BEEF-vdW gives Hf3STe5 [P3m1, #156] an average volume per atom of 31 Å3/atom.

PET-MAD-S 1.6 (machine-learned potential) gives In3AgLa2 [P3m1, #156] (6 GPa) (remark: without LO-TO splitting) a highest phonon wavenumber at q = 0 (without LO–TO splitting) of 178 cm⁻¹.

MACE-MPA-0 (machine-learned potential) predicts that Hf6N2O [P-31m, #162] (2.5 GPa) has an average volume per atom of 15 Å3/atom.

DFT-PBEsol gives MgY2HfO6 [R3] a shear modulus (VRH average) of 69.57 GPa, a Young's modulus E in the Hill approximation of 178.3 GPa, a stiffness matrix element C11 of 274.6 GPa, a stiffness matrix element C12 of 131.8 GPa, a stiffness matrix element C13 of 75.40 GPa and a stiffness matrix element C33 of 168.6 GPa.

DFT-PBEsol predicts that TaNbP2 [Pmm2] has a B0 of 211 GPa.

Hartree-Fock gives CsNdS2 [P63/mmc] a total magnetic moment per atom of 0.8 μB/atom.

GW (G0W0 from PBEsol) gives TlTa3 [P4/mmm, #123] an electronic DOS in a window of about ±0.2 eV centered on the Fermi energy of 0.506 states/eV per atom and a Fermi velocity averaged over the Fermi surface of 4.027 10⁵ m/s.

r²SCAN+D3(BJ) predicts that Tl2MgS4 [R-3m, #166] (constrained to the MgTl2Se4 lattice) (remark: without LO-TO splitting) has a highest phonon wavenumber at q = 0 (without LO–TO splitting) of 349 cm⁻¹.

DFT-PBEsol gives InCuNi2 [I4/mmm, #139] a B0 of 166 GPa.

Experimentally, unstrained TiIrSb (F-43m) has an optical gap of 2.4 eV (diffuse reflectance). DFT-HSE06 predicts that half-Heusler TiIrSb [F-43m] (-2.4% uniaxial strain along [110]) has a calculated bandgap energy of 1.6 eV.

optB88-vdW gives Sn6STe5 [P-3m1] an average volume per atom of 31 Å3/atom.

DFT-HSE06 gives Co2LaSi [R-3m, #166] (remark: without LO-TO splitting) a highest phonon wavenumber at q = 0 (without LO–TO splitting) of 364 cm⁻¹.

rVV10 predicts that PbGe2Br6 [C2/m] has an average electron effective mass of 0.38 m_e.

In the lab, unstrained Ni0.5Pt0.5 (alloy, Fm-3m) shows a saturation moment per atom of 0.22 μB (average moment per atom). HISS gives PtNi [R-3m] (on the lattice of CuNi) a total magnetic moment per atom of 0.6 μB/atom.

DFT-PBEsol gives HfZrTi2Ni4Ge4 [Pm] a B0 of 157 GPa.

DFT-PBEsol gives AgW3 [Immm, #71] a lowest optical phonon frequency at Γ (imaginary shown as negative) of 86.93 cm⁻¹, a dimensionless electron–phonon coupling λel-ph of 0.601 and a mean free path of electrons at 300 K of 4.061 nm.

WC predicts that YHOSe [P2_1/m, #11] ((001) plane strained biaxially by -3%) has an average volume per atom of 16 Å3/atom.

PET-MAD-S 1.6+D3(BJ) (machine-learned potential) predicts that TiHfGe2C4 [P3m1, #156] has a lowest optical phonon frequency at Γ (imaginary shown as negative) of 55.41 cm⁻¹.

DFT (LDA) predicts that BiAlSe [P2_1/m, #11] ([010] axis strained uniaxially by +2.4%) has a lowest optical phonon frequency at Γ (imaginary shown as negative) of 49.13 cm⁻¹.

DFT-HSE06 gives Fe2Pd3Zn [P4/mmm] a formation energy from the elements of -0.5 eV/atom.

PET-OMat-S (machine-learned potential) predicts that AuCo2Hf [P4/mmm, #123] (remark: without LO-TO splitting) has a highest phonon wavenumber at q = 0 (without LO–TO splitting) of 235 cm⁻¹.

rev-vdW-DF2 gives SrPd2SiAs [I4mm] an average volume per atom of 19 Å3/atom.

DFT-HSE06 gives BaCa4Mg [P4/mmm] an average volume per atom of 44 Å3/atom.

DFT-r2SCAN predicts that AlGa3SbAs3 [Amm2, #38] has a formation energy from the elements of -0.4 eV/atom.

DFT-PBEsol gives Sc2Ge2Te7 [C2/m, #12] an average volume per atom of 33 Å3/atom.

PET-OMat-S+D3(BJ) (machine-learned potential) predicts that Hf2SnSSe5 [Cm] (+2% uniaxial strain along [010]) (remark: without LO-TO splitting) has a highest phonon wavenumber at q = 0 (without LO–TO splitting) of 285 cm⁻¹.

PET-MAD-S 1.6 (machine-learned potential) predicts that KRb2CsI4 [Cmmm, #65] has a polycrystalline shear wave velocity of 1.300 km/s and a Debye temperature from elastic constants of 116.1 K.

PBEsol+D3(BJ) predicts that GaInTe3 [Cmc2_1, #36] has a calculated bandgap energy of 0.5 eV.

PET-OMat-S (machine-learned potential) gives Sn2BeMgP2As2 [P1, #1] ((001) plane strained biaxially by +2%) a lowest optical phonon frequency at Γ (imaginary shown as negative) of 78.20 cm⁻¹.

DFT-PBEsol gives SnTaBa2O6 [P4/mmm, #123] (12 GPa) an electronic DOS in a window of about ±0.2 eV centered on the Fermi energy of 0.287 states/eV per atom.

DFT-r2SCAN gives CaAg2S2 [P-3m1] a ρ_calc of 5.122 g/cm3, an average nearest-neighbor distance of 2.682 Å, a unit-cell parameter a of 4.178 Å, a lattice constant c of 6.861 Å and an average distance from the S site to its 7 nearest neighbors of 2.744 Å.

DFT-HSE06 gives Ni2BaSbAs [I4mm, #107] a formation energy from the elements of -0.6 eV/atom.